First-principles data

| compound | space group | case | method | remark | result | experiment |
|---|---|---|---|---|---|---|
| HgPb3S3Se | Pmmm | - | r²SCAN+rVV10 | - | mean density of states in a window of roughly ±0.2 eV centred on EF 0.049 states/eV per atom | - |
| monoclinic C10H10I4N2Pt | C2/m | - | HISS | - | calculated band gap Eg 1.64 eV | - |
| L21 FeCo2Ga | - | at 6 GPa | HSE06 | - | magnetization M 1.32 μ_B/atom | FeCo2Ga (Fm-3m) at ambient pressure: saturation moment per atom 1.292 μB |
| rhombohedral lead metastannate | R-3 | - | DD-RSH-CAM | - | calculated band gap Eg 4.66 eV | PbSnO3 (Fd-3m): band gap 2.8 eV (powder, UV-vis diffuse reflectance) |
| hexagonal SnZn2F6 | P-62m | - | SevenNet-0 (machine-learned potential) | - | cell volume per atom 14.6 Å^3/atom | - |
| tetragonal Hf4MoWPb2 | P4/mmm | +1% isotropic strain within the (100) plane | r2SCAN | doubtful | ΔE vs. the undeformed cell 1.941 meV atom⁻¹ | - |
| orthorhombic CaFeF5 | Immm | - | r2SCAN | - | cell volume per atom 14.8 Å^3/atom | CaFeF5 (P21/c): volume 14.11 Å³/atom (diffraction) |
| orthorhombic Fe8Rh3Mn2Ni3 | Amm2 | - | MACE-MPA-0 (machine-learned potential) | without LO-TO splitting | ω_max(Γ) 254 cm-1 | - |
| monoclinic HfTaV2C4 | C2/m | - | BEEF-vdW | - | calculated band gap Eg 0.00 eV | - |
| orthorhombic Ta2Ir5Co | Amm2 | +1% isotropic strain within the (001) plane | r2SCAN | - | cell volume per atom 14.7 Å^3/atom | - |
| tetragonal AgAuGa2Se4 | I-4 | uniaxial [100] strain of +0.75% | SevenNet-l3i5 (machine-learned potential) | - | cell volume per atom 25.8 Å^3/atom | - |
| Ca3HfMn2O9 | P-3m1 | - | TASK | - | hole effective mass mh* harmonically averaged over directions 1.297 m_0; maximum local spin moment 2.939 μ_B | - |
| CsCl-type RhIn | - | +1.5% isotropic strain within the (001) plane | LDA | - | mean density of states in a window of roughly ±0.2 eV centred on EF 0.549 states/eV per atom; ⟨vF⟩ 4.007 10⁵ m/s | - |
| hexagonal Ta4Nb3 | P6/mmm | - | r2SCAN | - | ρ 12.89 g/cm^3; average nearest-neighbor distance ⟨dNN⟩ 2.714 Å; a 5.218 Å; lattice parameter c 5.478 Å; mean bond length between the Nb site and its 4 nearest neighbours 2.609 Å | - |
| CoPd3 | R-3m | at 15 GPa | r2SCAN | - | magnetization M 0.75 μ_B/atom | CoPd3 (phase not stated) at ambient pressure: saturation moment per atom 0.84 μB |
| orthorhombic Pt3Rh2Al | Cmmm | - | HSE06 | - | mean density of states in a window of roughly ±0.4 eV centred on EF 0.790 states/eV per atom | - |
| rhombohedral MgMoN2 | R-3m | - | r2SCAN | - | cell volume per atom 9.8 Å^3/atom | MgMoN2 (P63/mmc): volume 9.68 Å³/atom (298 K, diffraction) |
| Ba2AuN | Cmcm | -1% biaxial strain in the (001) plane | r2SCAN | - | cell volume per atom 27.1 Å^3/atom | - |
| rhombohedral Tl3AsS3 | R3m | -0.8% isotropic strain within the (0001) plane | PBEsol | - | a 9.371 Å; lattice parameter c 7.040 Å; ρ 7.297 g/cm^3; average nearest-neighbor distance ⟨dNN⟩ 2.580 Å; shortest As nearest-neighbour distance 2.270 Å; largest As–ligand distance in the first coordination shell 2.270 Å | unstrained Tl3AsS3 (ellisite, R3m): a = 9.571, c = 6.989 Å (hexagonal axes, X-ray diffraction), density 7.1 g/cm³ (synthetic) |
| orthorhombic Fe5Co6Pb | Immm | - | PBEsol+DMFT | - | largest lasting magnetic moment of any d shell in the paramagnetic regime 2.455 μ_B; max. instantaneous d moment 2.703 μ_B | - |
| tetragonal CaAc2O4 | I4/mmm | - | r2SCAN | - | E_f -3.30 eV/atom | - |
| Cu2B2S3Se | Pc | - | PET-OMAD-S (machine-learned potential) | - | E_f -0.35 eV/atom | - |
| monoclinic SrVF6 | C2/m | in the unit cell of SrMoF6 | PBEsol | - | magnetization M 0.12 μ_B/atom | - |
| Mo3Co2NiSi3 | P3m1 | -2% uniaxial strain along [1-100] | WC | - | mean density of states in a window of roughly ±0.2 eV centred on EF 0.592 states/eV per atom | - |